At the r²SCAN level, NaSc6N2 (P-3m1) shows a volume of 20 Å³/atom.

According to r²SCAN, NaPd$_3$AsP$_5$ (Cc) has a volume of 18 Å³/atom.

According to r²SCAN, Ti4Sb2O (I4/mmm) has a volume of 17 Å³/atom.

According to r²SCAN, MgHfTiRu3 (P3m1) has a volume of 15 Å³/atom.

At the r²SCAN level, Pb$_7$Cr$_8$SnO$_{32}$ (P1) shows a volume of 15 Å³/atom.

At the r2SCANh level, Zn7Be24GeTe32 (P-43m) shows a volume of 24 Å³/atom.

According to r2SCAN+rVV10, CsNO$_3$ (Pmmn) has a volume of 17 Å³/atom. As measured, CsNO3 (P31) has a volume of 18.00 Å³/atom (diffraction).

At the r²SCAN level, Nb$_2$Ni$_3$Pd$_3$ (P2$_1$/m) shows a volume of 14 Å³/atom.

According to r²SCAN, Ba$_2$SrO$_3$ (Immm) has a volume of 20 Å³/atom.

According to PBE0, calcio-olivine (Ca$_2$SiO$_4$) has a volume of 14 Å³/atom. Experimentally, it has a volume of 13.72 Å³/atom (diffraction).

According to r²SCAN, Ag$_3$ZrO$_6$ (R-3) has a volume of 13 Å³/atom.

According to r²SCAN, Fe3Al2N3 (P-3m1) has a volume of 11 Å³/atom.

At the GGA-PBEsol level, Mg2Ta2Mo3N8 (Cmc21) shows a volume of 10 Å³/atom.

At the r²SCAN level, CaW$_4$Ru$_{45}$Os$_6$ (P-6m2) shows a volume of 14 Å³/atom.

At the r²SCAN level, GaAs$_3$O$_9$ (Cc) shows a volume of 13 Å³/atom.

According to GGA-PBEsol, Cs$_2$CuInBi$_2$ (Ibam) has a volume of 36 Å³/atom.

According to r²SCAN, Hf$_2$Co$_3$Ga (P6$_3$/mmc) has a volume of 14 Å³/atom.

According to r²SCAN, GdMg$_{11}$FeSi$_{11}$O$_{36}$ (P1) has a volume of 8 Å³/atom.

At the r2SCAN+rVV10 level, Ge$_2$SiO$_6$ (C2/m) shows a volume of 9 Å³/atom.

At the HSE level, AgPb$_4$V$_3$O$_{12}$ (P-3) shows a volume of 17 Å³/atom.

At the HSE level, LiZr2Sn3TaO13 (P21) shows a volume of 12 Å³/atom.

According to HSEsol, La$_4$Zn$_3$O$_4$TeSe$_2$S$_2$ (I-4m2) has a volume of 21 Å³/atom.

At the r2SCANh level, SiC (P2$_1$) shows a volume of 10 Å³/atom. Experimentally, SiC (51-layer polytype, R3m) has a volume of 10.34 Å³/atom (diffraction).

At the r²SCAN level, Ti7O13 (C2/m) shows a volume of 11 Å³/atom. In the lab, Ti7O13 (P-1) shows a volume of 10.52 Å³/atom (diffraction).

At the r²SCAN level, Ni$_4$Zn$_3$Si$_2$ (P4/mmm) shows a volume of 12 Å³/atom.

At the r²SCAN level, LaPt$_3$P (P4/nmm) shows a volume of 18 Å³/atom.

At the HSEsol level, AuInSe2 (I-42m) shows a volume of 28 Å³/atom.

At the r²SCAN level, Sr$_7$Mg$_5$Cd$_{12}$As$_{16}$ (Cm) shows a volume of 25 Å³/atom.

According to r²SCAN, MgZnSe$_2$ (P-4m2) has a volume of 24 Å³/atom.

At the r2SCAN+rVV10 level, Ag$_2$S (Cmcm) shows a volume of 19 Å³/atom. As measured, Ag2S (P21/c) has a volume of 17.97 Å³/atom (diffraction).

According to r²SCAN, Ni$_3$GaSb (P-6m2) has a volume of 14 Å³/atom.

According to r²SCAN, LaUO$_4$ (I4$_1$/amd) has a volume of 14 Å³/atom.